Calculated properties

SnIn2Ni5 (Cmmm, orthorhombic) / HSE06 / mean atomic volume 14.0 A^3/atom
Zn6Se4TeS (C222, orthorhombic) / PBEsol / mean atomic volume 22.7 A^3/atom
MoBr4 (molybdenum tetrabromide) (C2/m, monoclinic) / vdW-DF / mean atomic volume 30.6 A^3/atom
PbSn3Te2Se2 (Cmmm) / PBEsol / mean atomic volume 29.4 A^3/atom
Mn2Al2SiGe (Imma) / PET-OMat-S (machine-learned potential) / mean atomic volume 14.4 A^3/atom
SnCdAgCuSe4 (C2, monoclinic) / PBEsol / mean atomic volume 25.6 A^3/atom
Pd2Ta (Immm, orthorhombic) / PBEsol / mean atomic volume 15.3 A^3/atom; vs lab value: volume = 15.36 Å³/atom (diffraction)
Ti2Co2In (P4/mbm) / SevenNet-0 (machine-learned potential) / mean atomic volume 14.7 A^3/atom